At the GGA-PBEsol level, cubic Laves phase SrPd2 [Fd-3m] shows a volume of 19.6 Å^3/atom. Experimentally, it has a volume of 19.77 Å³/atom (diffraction). At the vdW-DF-cx level, Al₂TaRu₃ [P4/mmm] shows a volume of 14.1 Å^3/atom. At the GGA-PBEsol level, Nb₂AlC MAX phase [P6₃/mmc] shows a volume of 14.3 Å^3/atom. According to GGA-PBE, W₂CoB₂ [Immm] has a volume of 10.3 Å^3/atom. As measured, W2CoB2 (Immm) has a volume of 10.26 Å³/atom (diffraction). According to revPBE, Ta₂VTiC₂ [P3m1] has a volume of 13.2 Å^3/atom. According to PET-OMAD-S (machine-learned potential), Sc3BPb [Pm-3m] has a volume of 19.8 Å^3/atom. Experimentally, it has a volume of 19.75 Å³/atom (diffraction). At the r²SCAN level, WTiC₂ [P-6m2] shows a volume of 10.5 Å^3/atom. According to GGA-PBE, Ta₃V [Fm-3m] has a volume of 17.2 Å^3/atom.